Q: What does r²SCAN give for Bi2O2(TeO3) (Aem2)?
A: The ε∞ (r2SCAN) is 5.15.

Q: What does r²SCAN give for RbTlSe (R3m)?
A: The ε∞ (r2SCAN) is 5.46.

Q: What does r²SCAN give for Ge4 Te5 Zn1 (P3m1)?
A: The ε∞ (r2SCAN) is 26.16.

Q: What does r²SCAN give for Bi1 Co1 Th1 (F-43m)?
A: The ε∞ (r2SCAN) is 22.84.

Task: estimate the r²SCAN result for Cd1 Ga2 P4 Si1 (I-42m).
Answer: ε∞ (r2SCAN) 9.69

Q: What does r²SCAN give for Fr1 H1 (Fm-3m)?
A: The ε∞ (r2SCAN) is 3.17.

Q: What does r²SCAN give for Cs3 I1 S4 Si1 Sr1 (P21/c)?
A: The ε∞ (r2SCAN) is 3.39.

Q: What does r²SCAN give for Al1 Li1 Mg6 O8 (Fm-3m)?
A: The ε∞ (r2SCAN) is 2.97.

Task: estimate the r²SCAN result for Ca2 O7 V2 (P-1).
Answer: ε∞ (r2SCAN) 3.78

Q: What does r²SCAN give for calcite CaCO3 (R-3c)?
A: The ε∞ (r2SCAN) is 2.63.
Experiment gives CaCO3 (R-3c) an electronic permittivity of 2.17 (along c, infrared reflectance).

Q: What does r²SCAN give for Ca5Ti4O13 (Cmc21)?
A: The ε∞ (r2SCAN) is 5.19.

Q: What does r²SCAN give for ZrGeO4 (I41/a)?
A: The ε∞ (r2SCAN) is 4.53.

Q: What does r²SCAN give for Al2 O5 Si1 (Imm2)?
A: The ε∞ (r2SCAN) is 2.93.

Task: estimate the r²SCAN result for Al1 C6 Cs2 N6 Re1 (Fm-3m).
Answer: ε∞ (r2SCAN) 3.68

Task: estimate the r²SCAN result for As3 Na1 Si2 (Cc).
Answer: ε∞ (r2SCAN) 11.62

Q: What does r²SCAN give for SnSiSe4 (I-42m)?
A: The ε∞ (r2SCAN) is 6.63.